First-principles data

Within GGA-PBE, ZnCd2Se2Te in P3m1 is found to have a density ρ of 5.365 g/cc, a mean nearest-neighbour (NN) spacing of 2.616 angstrom, a lattice parameter along the a axis of 4.381 angstrom, a lattice parameter c of 10.72 angstrom and a mean distance d<sub>avg</sub> of the 4 nearest atoms from the Zn site of 2.630 angstrom.

Experimentally, Cu3Al (Fm-3m) has a = 5.84 Å (β1, unstable phase, about 300 C). beta1-Cu<sub>3</sub>Al was studied in GGA-PBE, where its density ρ equals 7.227 g/cc, its mean nearest-neighbour (NN) spacing equals 2.532 angstrom, its lattice parameter along the a axis equals 5.848 angstrom and its mean distance d<sub>avg</sub> of the 8 nearest atoms from the Cu site equals 2.532 angstrom.

Within DFT-LDA, silver gallium indium telluride (Ag<sub>2</sub>GaInTe<sub>4</sub>) in No. 82 is found to have a density ρ of 6.274 g/cc, a mean nearest-neighbour (NN) spacing of 2.656 angstrom, a lattice parameter along the a axis of 6.253 angstrom, a lattice parameter c of 12.33 angstrom and a mean distance d<sub>avg</sub> of the 4 nearest atoms from the In site of 2.771 angstrom.

In<sub>5</sub>P<sub>3</sub>As<sub>2</sub> in No. 160 was studied in GGA-PBE, where its density ρ equals 4.900 g/cc, its mean nearest-neighbour (NN) spacing equals 2.600 angstrom, its lattice parameter along the a axis equals 4.279 angstrom, its lattice parameter c equals 52.39 angstrom and its mean distance d<sub>avg</sub> of the 4 nearest atoms from the In site equals 2.620 angstrom.

Ta5As6 in P63/mcm was studied in GGA-PBE, where its density ρ equals 10.85 g/cc, its mean nearest-neighbour (NN) spacing equals 2.606 angstrom, its lattice parameter along the a axis equals 6.236 angstrom, its lattice parameter c equals 12.31 angstrom and its mean distance d<sub>avg</sub> of the 5 nearest atoms from the As site equals 2.628 angstrom.

When Sn (β, tetragonal, I41/amd) is measured, the density is 7.265 g/cm³ (293 K). Within GGA-PBEsol, tin (Sn) in No. 194 is found to have a density ρ of 5.657 g/cc, a mean nearest-neighbour (NN) spacing of 2.824 angstrom, a lattice parameter along the a axis of 4.618 angstrom, a lattice parameter c of 15.09 angstrom and a mean distance d<sub>avg</sub> of the 4 nearest atoms from the Sn site of 2.829 angstrom.

CdSn2ZnO4 in Pmm2 was studied in GGA-PBEsol, where its density ρ equals 6.664 g/cc, its mean nearest-neighbour (NN) spacing equals 2.141 angstrom, its lattice parameter along the a axis equals 3.522 angstrom, its b-axis lattice constant equals 4.231 angstrom, its lattice parameter c equals 8.013 angstrom and its mean distance d<sub>avg</sub> of the 6 nearest atoms from the Sn site equals 2.621 angstrom.

Experiment gives Sr4P2O (I4/mmm) a = 4.794 Å. anti-Ruddlesden-Popper Sr4P2O in I4/mmm was studied in GGA-PBE, where its density ρ equals 3.793 g/cc, its mean nearest-neighbour (NN) spacing equals 2.709 angstrom, its lattice parameter along the a axis equals 4.835 angstrom, its lattice parameter c equals 16.04 angstrom and its mean distance d<sub>avg</sub> of the 9 nearest atoms from the P site equals 3.327 angstrom.

hafnium vanadium nitride (HfVN<sub>2</sub>) in No. 59 was studied in GGA-PBE, where its density ρ equals 10.47 g/cc, its mean nearest-neighbour (NN) spacing equals 2.146 angstrom, its lattice parameter along the a axis equals 2.993 angstrom, its b-axis lattice constant equals 5.333 angstrom, its lattice parameter c equals 5.115 angstrom and its mean distance d<sub>avg</sub> of the 6 nearest atoms from the V site equals 2.124 angstrom.

potassium bismuth zirconium selenide (KBiZr<sub>2</sub>Se<sub>6</sub>) in No. 123 was studied in GGA-PBE, where its density ρ equals 5.174 g/cc, its mean nearest-neighbour (NN) spacing equals 2.806 angstrom, its lattice parameter along the a axis equals 5.319 angstrom, its lattice parameter c equals 10.26 angstrom and its mean distance d<sub>avg</sub> of the 6 nearest atoms from the Zr site equals 2.655 angstrom.

AlSbO4 in C2221 (at 1.5 GPa) was studied in GGA-PBE, where its density ρ equals 3.598 g/cc, its mean nearest-neighbour (NN) spacing equals 1.788 angstrom and its d<sub>min</sub>(Al–any atom) equals 1.766 angstrom.

In the lab, LiNbO3 (trigonal 3m, R3c) shows a density of 4.64 g/cm³ (single crystal). lithium niobate (LiNbO<sub>3</sub>) in No. 99 was studied in GGA-PBE, where its density ρ equals 3.817 g/cc, its mean nearest-neighbour (NN) spacing equals 1.929 angstrom, its lattice parameter along the a axis equals 3.921 angstrom, its lattice parameter c equals 4.184 angstrom and its mean distance d<sub>avg</sub> of the 12 nearest atoms from the Li site equals 2.710 angstrom.

Ge<sub>2</sub>SbScS<sub>5</sub> in No. 156 was studied in rev-vdW-DF2, where its density ρ equals 4.079 g/cc, its mean nearest-neighbour (NN) spacing equals 2.629 angstrom, its lattice parameter along the a axis equals 3.808 angstrom, its lattice parameter c equals 15.30 angstrom and its average distance from the S site to the atoms in its nearest-neighbour shell equals 2.705 angstrom.

Mg<sub>4</sub>P<sub>2</sub>Se in No. 123 was studied in DFT-LDA, where its density ρ equals 2.744 g/cc, its mean nearest-neighbour (NN) spacing equals 2.598 angstrom, its lattice parameter along the a axis equals 5.273 angstrom, its lattice parameter c equals 5.183 angstrom and its mean distance d<sub>avg</sub> of the 6 nearest atoms from the P site equals 2.621 angstrom.

Cu2GaInO4 in P-3m1 was studied in GGA-PBEsol, where its density ρ equals 6.338 g/cc, its mean nearest-neighbour (NN) spacing equals 1.899 angstrom, its lattice parameter along the a axis equals 3.138 angstrom, its lattice parameter c equals 11.54 angstrom and its mean distance d<sub>avg</sub> of the 6 nearest atoms from the In site equals 2.146 angstrom.

When NbRu (Pm-3m) is measured, a = 3.185 Å (β austenite, B2, high-temperature phase). Within GGA-PBEsol, B2 NbRu is found to have a density ρ of 10.44 g/cc, a mean nearest-neighbour (NN) spacing of 2.716 angstrom, a lattice parameter along the a axis of 3.136 angstrom and a mean distance d<sub>avg</sub> of the 8 nearest atoms from the Nb site of 2.716 angstrom.

barium zirconium titanium oxide (Ba<sub>2</sub>ZrTiO<sub>6</sub>) in No. 225 (-2.4% uniaxial strain parallel to [001]) was studied in GGA-PBEsol, where its density ρ equals 6.320 g/cc, its mean nearest-neighbour (NN) spacing equals 2.153 angstrom, its minimum first-shell distance around Ti equals 1.925 angstrom, its maximum first-shell Ti–neighbour separation r<sub>max</sub> equals 1.996 angstrom and its mean transverse strain ε<sub>trans</sub> equals 0.599 %.

potassium tantalum niobium selenide (K<sub>3</sub>Ta<sub>2</sub>NbSe<sub>9</sub>) in No. 123 was studied in GGA-PBEsol, where its density ρ equals 5.518 g/cc, its mean nearest-neighbour (NN) spacing equals 2.729 angstrom, its lattice parameter along the a axis equals 5.048 angstrom, its lattice parameter c equals 15.15 angstrom and its mean distance d<sub>avg</sub> of the 2 nearest atoms from the Se site equals 2.524 angstrom.

Within GGA-PBE, Y2Sc3GaN6 in Cm is found to have a density ρ of 5.200 g/cc, a mean nearest-neighbour (NN) spacing of 2.225 angstrom, a lattice parameter along the a axis of 16.88 angstrom, a b-axis lattice constant of 3.255 angstrom, a lattice parameter c of 5.694 angstrom and a lattice parameter β (conventional cell) of 107.8 °.

In the lab, K2WCl6 (Fm-3m) shows a = 9.88 Å (K2PtCl6 type). Within DFT-LDA, potassium hexachlorotungstate(IV) (K<sub>2</sub>WCl<sub>6</sub>) in No. 225 is found to have a density ρ of 3.784 g/cc, a mean nearest-neighbour (NN) spacing of 2.560 angstrom, a lattice parameter along the a axis of 9.410 angstrom and a mean distance d<sub>avg</sub> of the 6 nearest atoms from the W site of 2.341 angstrom.

magnesium cadmium zinc selenide (MgCdZn<sub>2</sub>Se<sub>4</sub>) in No. 156 was studied in GGA-PBEsol, where its density ρ equals 4.906 g/cc, its mean nearest-neighbour (NN) spacing equals 2.486 angstrom, its lattice parameter along the a axis equals 4.103 angstrom, its lattice parameter c equals 27.09 angstrom and its mean distance d<sub>avg</sub> of the 4 nearest atoms from the Se site equals 2.524 angstrom.

AuZn3 in R-3m was studied in GGA-PBE, where its density ρ equals 10.23 g/cc, its mean nearest-neighbour (NN) spacing equals 2.746 angstrom, its lattice parameter along the a axis equals 2.891 angstrom, its lattice parameter c equals 26.43 angstrom and its mean distance d<sub>avg</sub> of the 12 nearest atoms from the Zn site equals 2.822 angstrom.

SnSiGe<sub>2</sub> in No. 156 (P3m1-type order, 33% pairs of dissimilar atoms) was studied in GGA-PBE, where its density ρ equals 4.698 g/cc, its mean nearest-neighbour (NN) spacing equals 2.501 angstrom, its lattice parameter along the a axis equals 4.178 angstrom and its lattice parameter c equals 20.49 angstrom.

tantalum tungsten chromium carbide (TaWCrC) in No. 164 (P-3m1-type order, 17% pairs of dissimilar atoms) was studied in DFT-LDA, where its density ρ equals 14.18 g/cc, its mean nearest-neighbour (NN) spacing equals 2.251 angstrom, its lattice parameter along the a axis equals 2.973 angstrom and its lattice parameter c equals 26.24 angstrom.

Within PBE+D3(BJ), Mo3TaS6Se2 in P3m1 is found to have a density ρ of 6.218 g/cc, a mean nearest-neighbour (NN) spacing of 2.439 angstrom, a lattice parameter along the a axis of 3.220 angstrom, a lattice parameter c of 24.36 angstrom and a mean distance d<sub>avg</sub> of the 6 nearest atoms from the Ta site of 2.450 angstrom.

Within PBE+D3(BJ), TiMoSSe3 in P3m1 is found to have a density ρ of 5.829 g/cc, a mean nearest-neighbour (NN) spacing of 2.494 angstrom, a lattice parameter along the a axis of 3.324 angstrom, a lattice parameter c of 12.29 angstrom and a mean distance d<sub>avg</sub> of the 6 nearest atoms from the Ti site of 2.481 angstrom.

ordered Ba0.5Sr0.5HfAg2Bi2 in R3m, #160 was studied in GGA-PBEsol, where its density ρ equals 9.159 g/cc, its mean nearest-neighbour (NN) spacing equals 2.901 angstrom, its lattice parameter along the a axis equals 4.660 angstrom, its lattice parameter c equals 53.50 angstrom and its average distance from the Ag site to the atoms in its nearest-neighbour shell equals 2.898 angstrom.

Fe3Pd5 in Pmm2 was studied in GGA-PBE, where its density ρ equals 10.14 g/cc, its mean nearest-neighbour (NN) spacing equals 2.647 angstrom, its lattice parameter along the a axis equals 2.754 angstrom, its b-axis lattice constant equals 7.468 angstrom, its lattice parameter c equals 5.573 angstrom and its mean distance d<sub>avg</sub> of the 12 nearest atoms from the Pd site equals 2.744 angstrom.

Within GGA-PBEsol, vacancy-ordered double perovskite rubidium hexachlorostannate in No. 225 (+3% uniaxial strain parallel to [110]) is found to have a density ρ of 3.191 g/cc, a mean nearest-neighbour (NN) spacing of 2.694 angstrom, a minimum first-shell distance around Cl of 2.440 angstrom, a maximum first-shell Cl–neighbour separation r<sub>max</sub> of 2.450 angstrom and a mean transverse strain ε<sub>trans</sub> of -0.783 %.

Within PBE+D3(BJ), Sc<sub>2</sub>Sb<sub>2</sub>Se<sub>3</sub>Te<sub>3</sub> in No. 8 is found to have a density ρ of 6.064 g/cc, a mean nearest-neighbour (NN) spacing of 2.773 angstrom, a lattice parameter along the a axis of 13.71 angstrom, a b-axis lattice constant of 3.842 angstrom, a lattice parameter c of 9.912 angstrom and a lattice parameter β (conventional cell) of 91.99 °.

In experiments on Ni3Mn (Pm-3m), a = 3.593 Å (diffraction). Cu3Au-type Ni<sub>3</sub>Mn was studied in GGA-PBEsol, where its density ρ equals 8.906 g/cc, its mean nearest-neighbour (NN) spacing equals 2.479 angstrom, its lattice parameter along the a axis equals 3.505 angstrom and its mean distance d<sub>avg</sub> of the 12 nearest atoms from the Mn site equals 2.479 angstrom.

Experimentally, AlP (cubic, F-43m) has a density of 2.4 g/cm³ (300 K). Within GGA-PBEsol, aluminum phosphide (AlP) in No. 194 is found to have a density ρ of 2.478 g/cc, a mean nearest-neighbour (NN) spacing of 2.347 angstrom, a lattice parameter along the a axis of 4.065 angstrom, a lattice parameter c of 5.427 angstrom and a mean distance d<sub>avg</sub> of the 5 nearest atoms from the P site of 2.494 angstrom.